Formula & Space group & Theory & Remark & Polycrystalline shear modulus G [GPa] & Polycrystalline elastic modulus E [GPa] & ν_iso & Elastic tensor component C11 [GPa] & Elastic tensor component C12 [GPa] & Elastic tensor component C13 [GPa] & measured \\
\hline
L12 NbRh3 & - & HSE06+D3 & - & 194 & 484 & 0.247 & 515 & 221 & 221 & - \\
rock-salt HfN & Fm-3m & vdW-DF2 & - & 128 & 326 & 0.274 & 497 & 112 & 112 & shear modulus 141 GPa (isotropic average), Young's modulus 411 GPa (rock salt), Poisson's ratio 0.25 (cubic), C11 679 GPa (295 K, neutron scattering), C12 119 GPa (295 K, neutron scattering) \\
tetragonal TiBe12 & - & r2SCAN0 & - & 158 & 339 & 0.0745 & 388 & -3.2 & 16.7 & shear modulus 127 GPa (ceramic, ultrasonic velocity), Young's modulus 282 GPa (D2b), Poisson's ratio 0.099 (D2b) \\
mullite-type PbAlO(BO3) & - & r2SCAN+D3 & - & 55.4 & 139 & 0.250 & 93.7 & 39.9 & 91.3 & - \\
CoCO3 & R-3c & rev-vdW-DF2 & - & 55.9 & 146 & 0.308 & 244 & 112 & 80.6 & - \\
NdB6 & Pm-3m & vdW-DF3-opt2 & - & 111 & 276 & 0.243 & 473 & 32.8 & 32.8 & C11 469 GPa (single crystal, 200 K, ultrasonic), C12 73 GPa (single crystal, 200 K, ultrasonic) \\
rock-salt EuTe & Fm-3m & revPBE+D3 & - & 26.4 & 64.2 & 0.216 & 113 & -0.2 & -0.2 & C11 93.6 GPa (single crystal, 77.6 K, ultrasonic velocities), C12 6.7 GPa (single crystal, 77.6 K, ultrasonic velocities) \\
aluminate sodalite Ca4Al6WO16 & I-43m & PBE+D3 & D3 may have made this false & 33.5 & 88.6 & 0.323 & 107 & 71.7 & 71.7 & - \\